When BaCoSi3O9 (space group P-6c2) is calculated with r²SCAN, the bulk modulus B is 132 GPa.
We ran r2SCAN+rVV10 on the (21-30) facet of BaHgO2 (space group P6_3/mcm) and found that its surface energy γ is 0.57 J m⁻².
When Gd3Al4Si2O4N7 (space group P4bm) is calculated with an estimate of Ce³⁺'s light (PBEsol ΔSCF and a learned potential's force constants), the Ce(III) luminescence Stokes shift (est.) is 0.29 eV and the estimated FWHM of each of the two Ce³⁺ emission bands at 300 K is 233 meV.
When Hf9Ta7N24 (space group R-3) is calculated with r²SCAN, the volume per atom is 12.2 Å³ per atom.
When Sn6SiO8 (space group F-43m) is calculated with r²SCAN, the volume per atom is 18.5 Å³ per atom. Experiment gives Sn6SiO8 (P63mc) a volume of 18.77 Å³/atom (diffraction).
We ran r²SCAN on C40 TaGe2 and found that its enthalpy of formation is -0.20 eV per atom.
We ran r²SCAN on Cu2NiSn (space group Pmmn) and found that its enthalpy of formation is -0.02 eV per atom. Experimentally, Cu2NiSn (alloy, Fm-3m) has a formation enthalpy of -56.39 kJ/mol (298 K, tin solution drop calorimetry).
We ran derived from HSE06, and from the study of self-trapping (r2SCAN, with the carrier's self-interaction removed), with any spin-orbit correction on K15Ga7Al8O27(NH)(OH)F3 (space group P1) and found that its computed band gap (including any spin-orbit correction) minus the self-trapped hole level depth is 2.12 eV.
When Cd5Zn7Se8S4 (space group P1) is calculated with r²SCAN, the D_calc is 5.13 g/cc, the ΔE vs. competing phases is 24 meV/atom and the crystal binding energy relative to isolated atoms is 2.82 eV per atom.
We ran r²SCAN on the (1 0 1) facet of LuCu16B15S32 (space group P-4) (remark: perhaps lowered by a distortion) and found that its surface energy γ is 0.36 J m⁻².
We ran r²SCAN on InAs3O9 (space group Cc) and found that its volume per atom is 14.7 Å³ per atom.
We ran r²SCAN on the (0001) facet of ScInTe2 (space group R-3m) and found that its valence band maximum below the vacuum level is 3.65 eV.
When Al2SF4 (space group P42/n) is calculated with r²SCAN, the D_calc is 3.10 g/cc, the ΔE vs. competing phases is 93 meV/atom and the crystal binding energy relative to isolated atoms is 5.10 eV per atom.
We ran r²SCAN on ordered Li3Mg0.5Cd1.5SbO6 (space group P2) and found that its volume per atom is 10.5 Å³ per atom.
We ran a calculation of effective masses (r2SCAN on HSE06's structure, without spin-orbit coupling) on Y2(CN2)3 (space group R-3c) and found that its energy of the lowest opposite-spin conduction state above the conduction band minimum is 0.00 eV, its CB to CB+1 separation ΔE at the CBM k-point is 0.25 eV, its minimum splitting between the top two valence bands near the VBM is 0.00 eV, its hole effective mass in the lightest direction is 2.13 m_e, its largest principal effective mass of holes is 3.75 m_e and its depth of the highest opposite-spin valence state below the valence band maximum is 0.00 eV.
We ran r²SCAN on the (0001) facet of NaTa2N3 (space group P6_3/mmc) and found that its surface energy γ is 1.02 J m⁻².
When InTe (space group P2/m) is calculated with r2SCAN+rVV10, the D_calc is 5.53 g/cc, the ΔE vs. competing phases is 12 meV/atom and the crystal binding energy relative to isolated atoms is 2.98 eV per atom. Measurements on InTe (I4/mcm) find a density of 6.29 g/cm³ (298 K).
When Ca7AgCu6O12Cl4 (space group Amm2) is calculated with r2SCAN+rVV10, the magnetic moment per atom is 0.00 μB/atom.
When Hf2NF2 (space group P-3m1) is calculated with r2SCAN+rVV10, the magnetic moment per atom is 0.00 μB/atom.
When LiF2 (space group Pnnm) is calculated with r2SCAN+rVV10, the shear modulus of elasticity is 31 GPa and the modulus of elasticity in tension is 79 GPa.
When LaAlN (space group P4/nmm) is calculated with r2SCAN+rVV10, the enthalpy of formation is -1.11 eV per atom.
When FeB3 (space group P-6m2) is calculated with r²SCAN, the maximum magnetic moment on an individual atom is 1.58 μ_B, the magnetization is 0.58 T, the magnitude of the spin polarization at the Fermi level is 36 % and the energy advantage of parallel spin alignment over the best alternative arrangement is 22 meV per magnetic atom.
We ran HSE06 with spin-orbit coupling where it matters, over all directions on YAsO4 (space group P2_1/c) (carriers: electrons) and found that its electron band mass is 0.48 m_e.
We ran r2SCAN+rVV10, against HSE06's band edges on Te vacancy in KBa7Bi2SbTe3 (space group P1) and found that its defect donor level below the conduction band edge is 0.64 eV and its energy separation between the deepest defect level and the nearest band edge is 0.64 eV.